According to SCAN+rVV10, C₄H₁₀N₂O₄ [No. 19] has a calculated smallest direct gap of 5.403 eV. As measured, it has an optical gap of 5.1 eV (single crystal, UV-vis absorbance and diffuse reflectance edge). According to MS-PBEl, Ti₄CdSiC₂ [No. 187] (remark: doubtful: it includes the strain energy of another functional's geometry) has a formation energy from the elements of -0.71 eV atom⁻¹. According to r2SCAN+D3(BJ), C₈H₇ClO₂Ru [No. 2] (remark: doubtful: the cell isn't fully relaxed) has a direction-averaged hole mass m_h (harmonic mean) of 7.737 m0. At the PET-OMat-S (machine-learned potential) level, HgCdSeTe [No. 42] shows a polycrystalline transverse sound velocity of 1.466 km/s and a Debye temperature (elastic) of 152.1 K. According to DFT-r2SCAN, Cs₄RbCuSb₂ [No. 166] ([11̄00] axis strained uniaxially by -1%) has a CBM effective mass of 0.23 m0. According to rMS-RPBEl, Ag₄CoAl₅ [No. 123] has a calculated VBM–CBM gap of 0.00 eV. According to DFT-HSE06, Mg₂SnS₂Te [No. 156] has a calculated smallest direct gap of 2.003 eV. According to WC, Na₂MgSnCl₆ [No. 146] has a formation energy from the elements of -1.82 eV atom⁻¹.